HSEsol run on HfPtO4 (I41md) (remark: without LO-TO splitting) finished: top optical phonon = 816 cm⁻¹
PBEsol run on Ga₂Al₂N₃P (Cmm2) (remark: without LO-TO splitting) finished: top optical phonon = 593 cm⁻¹
HSE06+D3(BJ) run on Cu2BrI (P42cm) (remark: without LO-TO splitting) finished: top optical phonon = 310 cm⁻¹
r2SCAN run on CdIn₂SnO₆ (R3), [1-100] axis strained uniaxially by +1.5% (remark: without LO-TO splitting) finished: top optical phonon = 617 cm⁻¹
AM05 run on SnCoGe (F-43m) (remark: without LO-TO splitting) finished: top optical phonon = 203 cm⁻¹
PBEsol run on Nb₂AuC (R-3m), under biaxial strain of +1.5% in the (10-10) plane (remark: without LO-TO splitting) finished: top optical phonon = 671 cm⁻¹
PBEsol run on Ag₂InGaTe₄ (I-4), under 2 GPa (remark: without LO-TO splitting) finished: top optical phonon = 207 cm⁻¹
r2SCAN run on YTaAs (I4/mmm), +2.25% biaxial strain in (001), no Poisson relaxation (remark: without LO-TO splitting) finished: top optical phonon = 204 cm⁻¹
PBEsol run on Cs₂GeF₂Cl₄ (I4/mmm), under biaxial strain of +1% in the (001) plane (remark: without LO-TO splitting) finished: top optical phonon = 577 cm⁻¹
r2SCAN run on WPtCd (P4/nmm), under biaxial strain of -3% in the (001) plane (remark: without LO-TO splitting) finished: top optical phonon = 224 cm⁻¹
Stillinger-Weber (force field) run on Cd₃Zn₂Se₂Te₃ (R3m), under biaxial strain of +0.75% in the (0001) plane (remark: without LO-TO splitting) finished: top optical phonon = 291 cm⁻¹
SevenNet-0 (machine-learned potential) run on NaYIn₂Br₆ (R3) (remark: without LO-TO splitting) finished: top optical phonon = 158 cm⁻¹
SevenNet-l3i5 (machine-learned potential) run on KB2BiO6 (R-3) (remark: without LO-TO splitting) finished: top optical phonon = 1126 cm⁻¹
PBEsol run on zinc-blende HgTe, under 2 GPa (remark: without LO-TO splitting) finished: top optical phonon = 120 cm⁻¹ [experiment: HgTe (zinc blende, F-43m): highest zone-centre phonon = 116 cm⁻¹ (film, 1.5 K, resonant Raman scattering)]
PET-OMat-S (machine-learned potential) run on Cs₂NaGaI₄ (P2/m) (remark: without LO-TO splitting) finished: top optical phonon = 106 cm⁻¹
LDA run on Na₂AlF₅ (P4/mmm) (remark: without LO-TO splitting) finished: top optical phonon = 804 cm⁻¹
rVV10 run on SnVS3Se (P3m1) (remark: without LO-TO splitting) finished: top optical phonon = 326 cm⁻¹
HSE06 run on AgCuGa₂O₄ (P-6m2), under 1.5 GPa (remark: without LO-TO splitting) finished: top optical phonon = 753 cm⁻¹
PBEsol run on Ga₂AlBP₄ (P3m1), +3% biaxial strain in (10-10), no Poisson relaxation (remark: without LO-TO splitting) finished: top optical phonon = 647 cm⁻¹
r2SCAN run on MgHgTe₂ (P3m1), under 4 GPa (remark: without LO-TO splitting) finished: top optical phonon = 279 cm⁻¹
r2SCAN run on HfZrTi₂Ni₄Ge₄ (Pm) (remark: without LO-TO splitting) finished: top optical phonon = 293 cm⁻¹
PBEsol run on K₂PdClBr₃ (Amm2) (remark: without LO-TO splitting) finished: top optical phonon = 308 cm⁻¹
PET-OMAD-S (machine-learned potential) run on Be3HgTe4 (P-43m) (remark: without LO-TO splitting) finished: top optical phonon = 466 cm⁻¹
PBEsol run on NaK₃ZrSe₄ (P-43m) (remark: without LO-TO splitting) finished: top optical phonon = 265 cm⁻¹